DFT results

## Bi7Cu16TaO32 in C2
r²SCAN+U results
shear modulus: 53 GPa
Young's modulus: 142 GPa

## ZrNb2Te6 in No. 162, (0001) surface plane
r²SCAN+D4 results
work function: 4.80 eV

## NbNiAs in No. 62
r2SCAN meta-GGA results
shear modulus: 79 GPa
Young's modulus: 209 GPa

## LaMo6S8 (lanthanum molybdenum sulfide) in No. 148, (11-20) surface plane
r2SCAN meta-GGA results
adsorption energy of whole CH4 in r2SCAN: -0.24 eV

## Zn2Sn2SbP3 in C2
DD-RSH-CAM with spin-orbit coupling results
calculated excess of the least direct gap over the band gap by DD-RSH-CAM: 0.00 eV

## Ba8W7N24Se in No. 1
HSE06 hybrid DFT results
energy above competing phases: 218 meV/atom

## La24YGa7O48 in Cm
r²SCANh results
volume: 15.9 Å³ per atom

## MnAl2O4 spinel in Fd-3m, (100) surface
r²SCAN+U+rVV10 results
semilocal electron affinity: 1.46 eV
semilocal ionisation energy: 5.11 eV

## InGa2As3 in No. 9, (33-1) surface plane
r2SCAN meta-GGA results
surface energy: 0.66 J/m²

## Pr2MgIr2 in Immm, (112) surface
r2SCAN meta-GGA results
work function: 3.21 eV

## Hf6Rh7Ga16 in Fm-3m, (111) surface
r2SCAN meta-GGA results
surface energy: 1.56 J/m²

## Y4BiS2 in No. 63
r2SCAN meta-GGA results
bulk modulus: 78 GPa

## Ru5PtGa6 in No. 71, (001) surface plane
RPBE results
work function: 4.57 eV

## Ba3P2O6 in R-3m
r2SCAN meta-GGA results
net magnetic moment: 0.00 μB per atom

## Ca2BeN2 in No. 139
r2SCAN meta-GGA results
shear modulus: 44 GPa
Young's modulus: 113 GPa

## Cs2ZnBr4 (caesium tetrabromozincate) in No. 62
NEVPT2 results
energy of Co²⁺'s ⁴T1(F) band: 0.724 eV
energy of Co²⁺'s ⁴T1(P) band: 2.31 eV

## Ag2GeS3 in No. 36
r2SCAN meta-GGA results
shear modulus: 14 GPa
Young's modulus: 40 GPa

## IrAg8Ge8Si7P24 in No. 8
r2SCAN meta-GGA results
calculated band gap: 0.00 eV

## HfSnO4 in No. 13
r²SCAN, harmonic results
lowest optical phonon at Γ (negative if imaginary) by r2SCAN: 117 cm⁻¹
highest phonon at Γ without the LO shift by r2SCAN: 761 cm⁻¹
lowest phonon among the waves that double the cell (negative if imaginary) by r2SCAN: 65 cm⁻¹
most imaginary phonon (negative, or 0 if there is none) by r2SCAN: 0 cm⁻¹
top of the phonon spectrum by r2SCAN: 763 cm⁻¹
mean phonon frequency by r2SCAN: 369 cm⁻¹

## δ-gallium(II) selenide in No. 186
HSE06 hybrid DFT results
calculated least direct gap: 1.86 eV
calculated band gap with spin-orbit coupling: 1.84 eV
observed: GaSe (P63mc): band gap 3.5 eV (film, 1 layer, 77 K, scanning tunnelling spectroscopy)

## α-Ga4GeO8 in No. 12, (010) surface plane
band alignment in G0W0 (on r²SCAN's bands) results
ionisation energy by G0W0: 8.85 eV
electron affinity by G0W0: 3.77 eV

## marcasite-type osmium diphosphide in No. 58, (010) surface plane
r²SCAN+rVV10 results
surface energy: 2.31 J/m²

## AgAu5 in Cm, (20-1) surface
r2SCAN meta-GGA results
adsorption energy of H by r2SCAN: 0.00 eV
adsorption energy of OOH by r2SCAN: 4.131 eV
adsorption energy of H less that of OOH by r2SCAN: -4.13 eV

## GaAlP2 in No. 115, iron interstitial (Fe_{i})
the study of a defect in DD-RSH-CAM (on r²SCAN's structures) results
defect's deepest level by DD-RSH-CAM, from the nearer band edge: 0.98 eV

## Ag4Zn7In4SbTe16 in No. 82
HSEsol results
formation energy: -0.37 eV per atom

## Hg8Cd3TiTe12 in No. 1, (100) surface plane
r²SCAN+rVV10 results
surface energy: 0.32 J/m²

## La3IrCu5 in No. 187
r2SCAN meta-GGA results
net magnetic moment: 0.00 μB per atom

## AcMgAgP2 in No. 156
r2SCAN meta-GGA results
volume: 23.5 Å³ per atom

## BaRu4Sn6 in No. 121
RPBE results
remark: on (211)
double layer's capacitance in RPBE: 17.1 μF/cm²
potential of zero charge in RPBE: -1.23 V

## MnPd6Bi in No. 225
r2SCAN meta-GGA results
net magnetic moment: 0.00 μB per atom

## IrB2 in Pmmn, dilute Au solute
r2SCAN meta-GGA results
heat of solution of Au: 2.86 eV
heat of solution of Au at saturation: 2.86 eV
change of volume by one atom of Au: 3.7 Å³

## MnCrF5 in No. 15
r²SCAN+U results
remark: the magnetic order is undecided
net magnetic moment: 1.14 μB per atom